Simulation summary

## cubic FeAl in Pm-3m
DFT-HSE06 results
total magnetic moment per atom: 0.39 μB per atom

## triclinic CsRbHOCl in P1
r²SCAN+D3(BJ) results
ΔEf: -1.76 eV atom⁻¹

## Ca3La2 in R-3m, at 2 GPa
DFT-r2SCAN results
lowest zone-center optical phonon frequency (negative if imaginary): 28.78 cm-1

## MgRuPdIn in F-43m, -2.4% biaxial strain in the (111) plane
r²SCAN-L results
mean atomic volume: 15.7 Å3/atom

## trigonal InAl3P3Sb in P3m1, on the lattice of GaAl3P3Sb
DFT-r2SCAN results
calculated minimum vertical band gap: 0.863 eV

## Nb2PbC in P63/mmc, on the lattice of Nb2GaC
WC results
electronic density of states near the Fermi level (within about 0.2 eV): 0.408 states/eV per atom

## monoclinic CaFeOSe in P2_1
DFT-r2SCAN results
lattice constant a: 3.900 Å
lattice constant b: 5.894 Å
c-axis lattice parameter: 6.831 Å
ρ: 4.212 g cm⁻³
nearest-neighbor distance averaged over all atoms: 2.165 Å
β (conventional cell): 106.5 deg

## trigonal CaZn7O8 in P3m1
vdW-DF2 results
ΔEf: -1.99 eV atom⁻¹

## VRhGe in F-43m
DFT (LDA) results
bulk modulus B0: 198 GPa

## Y4Al2O in I4/mmm
WC results
calculated Eg: 0.00 eV

## monoclinic Cu2HgSiSTe2Se in Cm
DFT-r2SCAN results
d_min(S–first shell): 2.138 Å
maximum first-shell S–neighbour separation r_max: 2.296 Å

## AlPO4 in P21
MACE-MPA-0 (machine-learned potential) results
mean atomic volume: 16.4 Å3/atom
expt.: AlPO4 (P3121): volume = 12.86 Å³/atom (diffraction)

## rhombohedral RuPt2Al4 in R-3m
DFT-PBEsol results
electronic density of states near the Fermi level (within about 0.2 eV): 0.267 states/eV per atom
Voigt–Reuss–Hill shear modulus: 89.62 GPa
isotropic Young's modulus in the Voigt–Reuss–Hill (VRH) scheme: 230.1 GPa
elastic tensor component C11: 307.0 GPa
elastic tensor component C12: 118.4 GPa
elastic tensor component C13: 111.3 GPa

## AsF3 in Ama2
BEEF-vdW results
mean atomic volume: 18.6 Å3/atom

## orthorhombic TiS3 in Cmcm, +1.5% biaxial strain in the (010) plane
rVV10 results
mean atomic volume: 19.8 Å3/atom
expt.: unstrained TiS3 (P21/m): volume = 18.12 Å³/atom (293 K, diffraction)

## LaCo3Pd2 in Cmmm, -1% uniaxial strain along [010]
DFT-r2SCAN results
electronic density of states near the Fermi level (within about 0.2 eV): 0.856 states/eV per atom
near-EF spin polarization: -67.71 %
maximum spin magnetic moment on a single atom: 1.915 μ_B
total energy per atom referenced to zero strain: 0.649 meV atom⁻¹
uniaxial tensile stress (negative in compression): -0.962 GPa